Simulation summary

compound & space group & theory & remark & E_f [eV/atom] & measured \\
\hline
CuMnO2 & I4_122 & RPA@r2SCAN & - & -1.25 & - \\
Zn4HgS2Te3 & R3m & r2SCAN+rVV10 & - & -0.54 & - \\
AlCo2Ta2Sb & I-42d & SevenNet-l3i5 (machine-learned potential) & - & -0.28 & - \\
GaTi3Zr3Sb2 & P-62m & AM05 & doubtful: it includes the strain energy of another functional's geometry & -0.68 & - \\
TlAsSe3 & P2_1 & r2SCAN meta-GGA & doubtful: it includes the strain energy of another functional's geometry & -0.20 & - \\
Al2NiRu4Ge3 & Cm & DFT (PBEsol) & - & -0.44 & - \\
Ga6PdRu5 & Immm & HSE06 hybrid DFT & doubtful: it includes the strain energy of another functional's geometry & -0.56 & - \\
La2Sb & I4/mmm & WC & - & -0.91 & formation enthalpy -293.8 kJ/mol (300 K, direct-reaction isoperibol calorimetry) \\